Simulation summary

Crystal & Space group & Case & Method & Computed smallest direct gap [eV] & observed \\
\hline
half-Heusler TiPtGe & F-43m & - & HSEsol & 2.586 & - \\
Cs2Pb2Cl3Br3 & P4mm & - & PBE+SOC & 0.716 & CsPbBr1.5Cl1.5 (alloy, Pnma): band gap 2.6 eV (diffuse reflectance) \\
RbOH (rubidium hydroxide) & Cmcm, orthorhombic & +3% shear strain between [010] and [001] & HSE06@PBE & 4.982 & - \\
SnS & - & sheet & GLLB-SC & 2.431 & - \\
TiSiC$_2$ & P3m1, trigonal & - & rSCAN & 1.540 & - \\
VInN$_2$Cl$_2$ & Cm, monoclinic & - & HSE06 & 2.830 & - \\
GeHf3O8 & P-4m2 & - & LAK & 4.730 & - \\
Al$_3$Ga$_2$InP$_6$ & Pm, monoclinic & - & PBE0@PBE & 2.857 & - \\
ordered Cd$_{0.25}$Zn$_{0.75}$O & Cm, monoclinic & - & PBEsol & 0.221 & Cd0.25Zn0.75O (alloy, P63mc): band gap 2.46 eV (film, near-band-edge luminescence) \\
ordered Sn$_{0.1}$Si$_{0.4}$Ge$_{0.5}$ & Cm, monoclinic & -3% uniaxial strain along [001] & HSE06@PBE & 1.045 & - \\
Al$_2$In$_3$P$_3$As$_2$ & Cm, monoclinic & -0.75% biaxial strain in the (001) plane & PBEsol & 0.905 & - \\
wurtzite boron nitride & - & - & GW (G0W0@PBE) & 10.11 & BN (hexagonal (layered), P63/mmc): smallest direct gap 6.42 eV (film, 300 K, photocurrent excitation spectroscopy) \\